Calculated properties

Q: What does DFT (r2SCAN) give for Li5Ga2Al3O10 [R3m, #160]?
A: The ρ is 4.12 g cm⁻³, the ΔE vs. competing phases is 40 meV per atom and the E_coh per atom is 5.26 eV atom⁻¹.

Q: What does DFT (r2SCAN) give for ReNF [P2_1/c, #14]?
A: The shear modulus G is 99 GPa and the modulus of elasticity in tension is 256 GPa.

Task: estimate the r²SCAN+U result for Mn3OF5 [C2/m].
Answer: site magnetic moment (max.) 4.25 μB, saturation magnetisation μ_0M_s 0.00 T and E(lowest non-FM order) − E(FM) -13 meV per magnetic atom

Task: estimate the r²SCAN+rVV10 result for BaAuP [P6_3/mmc, #194].
Answer: formation enthalpy -1.04 eV atom⁻¹

Task: estimate the r²SCAN with spin-orbit coupling result for CsCdSbTe2S [Cmc21].
Answer: valence-band-edge valley splitting calculated with r²SCAN 34 meV

Q: What does PBEsol, Reuss's bound at 300 K give for LuY2O4Br [Cmcm, #63]?
A: The Reuss lower bound on the bulk modulus at room temperature from GGA-PBEsol is 112.3 GPa.

Task: estimate the r²SCAN+rVV10 result for CdInBr3 [Cmcm, #63].
Answer: formation enthalpy -0.92 eV atom⁻¹

Task: estimate the DFT (r2SCAN) result for CsSb(PO4)2 [P-3, #147].
Answer: ρ 3.91 g cm⁻³, ΔE vs. competing phases -36 meV per atom and E_coh per atom 4.92 eV atom⁻¹

Q: What does r²SCAN+U give for Li2VIO7 [P-1, #2]?
A: The calculated minimum direct band gap is 3.01 eV.

Q: What does r²SCAN+U give for Ba4CrF10 [P-1, #2] (remark: the magnetic order is undecided)?
A: The net magnetic moment μ is 0.27 μ_B/atom.

Q: What does DFT-PBE give for hcp FeH?
A: The site magnetic moment (max.) is 1.86 μB, the saturation magnetisation μ_0M_s is 1.74 T, the absolute DOS spin polarization at EF is 28 % and the E(lowest non-FM order) − E(FM) is 45 meV per magnetic atom.
In experiments on FeH (ε' (double hcp), P63/mmc), the saturation moment per atom is 1.1 μB (0 K, approximate, x about 1).

Q: What does r²SCAN+U give for NaAgFe2O4 [P2_1, #4]?
A: The ρ is 4.63 g cm⁻³ and the ΔE vs. competing phases is 40 meV per atom.

Task: estimate the DFT (r2SCAN) result for Ni2Zr3S6 [R3, #146].
Answer: ρ 4.78 g cm⁻³, ΔE vs. competing phases -1 meV per atom and E_coh per atom 5.51 eV atom⁻¹

Q: What does DFT-PBE give for TiCl3 [Cmcm, #63]?
A: The formation enthalpy is -1.59 eV atom⁻¹.
As measured, TiCl3 (phase not stated) has a formation enthalpy of -165 kcal/mol, or -1.789 eV/atom (298 K).

Q: What does DFT (r2SCAN) give for double perovskite Ba2ErRuO6?
A: The formation enthalpy is -2.79 eV atom⁻¹.

Task: estimate the r²SCAN+rVV10 result for PtI4 [I4_1/a, #88].
Answer: ρ 6.52 g cm⁻³, ΔE vs. competing phases -19 meV per atom and E_coh per atom 2.55 eV atom⁻¹
As measured, it has a density of 6.064 g/cm³. As measured, PtI4 (phase not stated) has a cohesive energy of 2.22 eV per atom (heats of formation).

Q: What does DFT-PBE give for TiNbRu2 [P4/mmm, #123]?
A: The calculated band-gap energy is 0.00 eV.

Q: What does DFT (r2SCAN) give for NaLi2P [Pmmn, #59]?
A: The electronic part of the relative permittivity at the r²SCAN level is 5.92.

Task: estimate the DFT (r2SCAN) result for KYPtSn [F-43m, #216].
Answer: volume per atom 22.1 A^3/atom

Task: estimate the hybrid DFT (HSE06) result for BaCu2Se2 [I4/mmm, #139].
Answer: calculated minimum direct band gap 1.26 eV, ρ 6.44 g cm⁻³ and ΔE vs. competing phases 28 meV per atom
Measurements on BaCu2Se2 (Pnma) find a band gap of 1.8 eV (powder, 295 K, diffuse reflectance).

Q: What does hybrid DFT (HSE06) give for TlMgBr3 [R-3, #148]?
A: The calculated band-gap energy is 4.07 eV.

Task: estimate the DFT (r2SCAN) result for Hf3WCo2 [P4/mmm, #123].
Answer: ρ 13.83 g cm⁻³, ΔE vs. competing phases 122 meV per atom, E_coh per atom 6.28 eV atom⁻¹ and electronic density of states at the Fermi level N(EF) 0.65 per eV per atom

Q: What does DFT (r2SCAN) give for Ho5Th3S6 [R-3m, #166]?
A: The shear modulus G is 37 GPa and the modulus of elasticity in tension is 98 GPa.

Q: What does DFT (r2SCAN) give for UMn2 [C2/m, #12]?
A: The formation enthalpy is 0.16 eV atom⁻¹.